Simulation summary

tetragonal Al4 Pt1 Si1 in P4/mmm, tetragonal by AM05 => formation energy from the elements -0.43 eV atom⁻¹
Hf2PdPt5 in I4/mmm by PET-OMAD-S (machine-learned potential) => polycrystalline shear wave velocity 2.394 km s⁻¹, Debye characteristic temperature from elastic data 317.3 K
Cu2HgCl2Br2 in C2 by HSE06 hybrid DFT (remark: without LO-TO splitting) => highest phonon wavenumber at q = 0 (without LO–TO splitting) 221 1/cm
Zr3Ge3N8 in R-3m by PET-MAD-S 1.6 (machine-learned potential) => second-order elastic constant C44 73.69 GPa, Poisson's ratio (Voigt–Reuss–Hill average) 0.333, speed of sound (longitudinal, polycrystalline) 7.233 km s⁻¹, polycrystalline shear wave velocity 3.622 km s⁻¹, Debye characteristic temperature from elastic data 531.3 K
orthorhombic In1 N3 Sc2 in Immm, orthorhombic by r2SCAN meta-GGA => a 3.238 angstrom, lattice parameter b 4.568 angstrom, lattice parameter c 9.643 angstrom, density 5.746 g/cm³, mean NN distance 2.244 angstrom, shortest Sc nearest-neighbour distance 2.225 angstrom
SrBaO2 in I41/amd by MS2 => computed bandgap 2.62 eV
Rh5Ge3 in Cmmm by HISS => computed bandgap 0.00 eV; vs observed: Rh5Ge3 (Pbam): band gap = 0 eV (a metal, no gap)
tetragonal cobalt disilicide (CoSi2) in I4/mcm, tetragonal, on the lattice of CoGe2 by r2SCAN meta-GGA => average DOS within approximately ±0.4 eV of the Fermi level 0.402 states/eV per atom, maximum zone-centre vibrational frequency of the computational cell 322.3 1/cm
β-B2O3 in Cmc21 by r²SCAN+D3(BJ) => atomic volume 7.4 Å^3/atom; vs observed: B2O3 (P3121): volume = 9.05 Å³/atom (diffraction)
cubic Pt1 Sn8 Zn3 in Pm-3m, cubic by MACE-MPA-0 (machine-learned potential) (remark: without LO-TO splitting) => highest phonon wavenumber at q = 0 (without LO–TO splitting) 129 1/cm
orthorhombic Hg1 Se2 Zn1 in Pmc2_1, orthorhombic by MACE-MPA-0 (machine-learned potential) => atomic volume 27.1 Å^3/atom
Ca2SSe in R3m by HSE06 hybrid DFT => density 3.181 g/cm³, mean NN distance 2.891 angstrom, a 4.046 angstrom, lattice parameter c 21.12 angstrom, mean distance d_avg of the 6 nearest atoms from the Ca site 2.926 angstrom
trigonal Ga1 In1 P1 Sb1 in P3m1, trigonal, -1% biaxial strain in the (0001) plane by r2SCAN meta-GGA (remark: without LO-TO splitting) => highest phonon wavenumber at q = 0 (without LO–TO splitting) 312 1/cm
orthorhombic Li3 Lu2 Pt3 Sc1 Si3 in Imm2, orthorhombic by r2SCAN meta-GGA (remark: doubtful) => me* 0.52 m0
MoPt2-type VPt2, +2% biaxial strain in the (001) plane, other dimensions held by WC => average DOS within approximately ±0.2 eV of the Fermi level 0.759 states/eV per atom, average vF 4.270 10⁵ m/s
orthorhombic At2 Cs2 K1 Na1 O1 in Immm, orthorhombic by DFT (PBEsol) (remark: doubtful) => hole eff. mass (directional harmonic avg.) 2.098 m0
triclinic Cd2 Mg4 Se5 Te1 in P1, triclinic, -1% uniaxial strain along [001] by MACE-MPA-0 (machine-learned potential) => strain energy 0.401 meV per atom, uniaxial stress (tension positive) -0.435 GPa
tetragonal Ca3 Pt4 Zn1 in I4/mmm, tetragonal by optPBE-vdW => atomic volume 19.5 Å^3/atom
rhombohedral Li2 Ni3 Si1 in R-3m, rhombohedral by DFT-LDA => computed bandgap 0.00 eV
monoclinic Al2 Cu2 Se1 Te3 in C2, monoclinic by HSE06 hybrid DFT => average distance from Cu to its 4 nearest neighbors 2.570 angstrom
monoclinic Au1 La1 S2 in P2_1/m, monoclinic by DFT (PBEsol) => computed direct band gap 1.418 eV
HfW2Si2C5 in R3m by r²SCAN+SOC => atomic volume 12.4 Å^3/atom
trigonal Au2 Mg1 Sn1 Zn1 in P3m1, trigonal by DFT (PBEsol) => computed bandgap 0.00 eV
Pd2CuAl in I4/mmm by PET-OMat-S (machine-learned potential) => atomic volume 13.9 Å^3/atom
orthorhombic Co2 Mo1 W1 in Cmmm, orthorhombic, on the lattice of TaMoCo2 by r2SCAN meta-GGA => net magnetic moment μ 0.00 μ_B/atom
trigonal Al1 Ga4 In1 P6 in P3m1, trigonal by r²SCAN+SOC => formation energy from the elements -0.52 eV atom⁻¹
tetragonal Cu1 Hf1 Ir1 Sn1 in I-4m2, tetragonal by PET-OMAD-S (machine-learned potential) => atomic volume 16.5 Å^3/atom
orthorhombic C4 In1 Sc1 Zr2 in Cmmm, orthorhombic by rMS-RPBEl => average DOS within approximately ±0.2 eV of the Fermi level 0.510 states/eV per atom
cubic lutetium(III) fluoride (LuF3) in Pm-3m, cubic, started as R-3c by r2SCAN meta-GGA => density 4.964 g/cm³, mean NN distance 2.133 angstrom, a 4.265 angstrom, shortest interatomic distance involving Lu 2.133 angstrom; vs observed: LuF3 (orthorhombic, Pnma): density = 8.29 g/cm³
Co3PtSi8 in Pm-3m by HISS => average DOS within approximately ±0.4 eV of the Fermi level 0.218 states/eV per atom, maximum zone-centre vibrational frequency of the computational cell 479.8 1/cm
monoclinic Ag2 Ba2 Cd2 S5 in C2/m, monoclinic by DFT (PBEsol) => atomic volume 23.4 Å^3/atom
hexagonal Al3 Co6 Ga1 Sr2 in P-6m2, hexagonal by vdW-DF => average DOS within approximately ±0.4 eV of the Fermi level 1.168 states/eV per atom, near-EF spin polarization -53.82 %, highest spin moment of any atom 0.739 μB